Computed values

With r2SCAN+rVV10, we obtain for VCu2S2 (P-1, #2) an average volume per atom of 15.0 Å³ per atom.

With r2SCAN meta-GGA, we obtain for Nb2Ti2La3Ba2O15 (P-3c1, #165) an average volume per atom of 13.4 Å³ per atom.

With r2SCAN+U+rVV10, we obtain for Sn2Mn2O5 (Pc, #7) an average volume per atom of 13.4 Å³ per atom.

With r2SCAN meta-GGA, we obtain for CuIrTi6 (P4/mmm, #123) an average volume per atom of 15.8 Å³ per atom.

With r2SCAN meta-GGA, we obtain for Pd8CoZrSc2 (P4/mmm, #123) an average volume per atom of 15.6 Å³ per atom.

Calculations on SrLa2ZnO5 (Pna21) with r2SCAN meta-GGA yield an average volume per atom of 15.2 Å³ per atom.

With r2SCAN meta-GGA, we obtain for MnMo (Fd-3m, #227) an average volume per atom of 14.5 Å³ per atom.

Calculations on Zr2N (P6_3/mmc, #194) (without spin polarization) with r2SCAN meta-GGA yield an average volume per atom of 16.0 Å³ per atom.

With r2SCAN meta-GGA, we obtain for ScMnMg3N4 (I-4m2, #119) an average volume per atom of 14.3 Å³ per atom.

Calculations on LiRbCl2 (C2/c, #15) with PBE0 yield an average volume per atom of 28.3 Å³ per atom.

Calculations on ZrRuO4 (Cmmm) with r2SCAN meta-GGA yield an average volume per atom of 11.8 Å³ per atom.

Calculations on Cu6LuLa7O21 (R-3, #148) with r2SCAN+U yield an average volume per atom of 12.0 Å³ per atom.

With r2SCAN meta-GGA, we obtain for AlN (R-3m, #166) an average volume per atom of 11.6 Å³ per atom. In the lab, AlN (P63mc) shows a volume of 10.43 Å³/atom (diffraction).

Calculations on Nb4Ta2C5 (C2/m, #12) with r2SCAN meta-GGA yield an average volume per atom of 12.2 Å³ per atom.

Calculations on SnZnAg2S3 (I-42m, #121) with r2SCAN+rVV10 yield an average volume per atom of 20.9 Å³ per atom.

With r2SCAN+rVV10, we obtain for NbCo3P2 (Pm) an average volume per atom of 11.6 Å³ per atom.

Calculations on Ti5FePd14 (P4/m) with r2SCAN meta-GGA yield an average volume per atom of 14.7 Å³ per atom.

Calculations on AgCo2Zr (Fm-3m, #225) with r2SCAN meta-GGA yield an average volume per atom of 15.3 Å³ per atom.

Calculations on Ir6Ge (P63/mmc) with r2SCAN meta-GGA yield an average volume per atom of 14.3 Å³ per atom.

Calculations on PdSc3H4 (P4/mmm, #123) with r2SCAN meta-GGA yield an average volume per atom of 11.2 Å³ per atom.

With r2SCAN meta-GGA, we obtain for HfOH2 (Pmmn, #59) an average volume per atom of 7.9 Å³ per atom.

Calculations on RuSc2FeTe6 (Pm, #6) with r2SCAN+rVV10 yield an average volume per atom of 25.7 Å³ per atom.

Calculations on GaInZn3N4 (R3m, #160) with r2SCAN meta-GGA yield an average volume per atom of 13.3 Å³ per atom.

With r2SCAN+rVV10, we obtain for Al2GeTe (I-42d, #122) an average volume per atom of 26.5 Å³ per atom.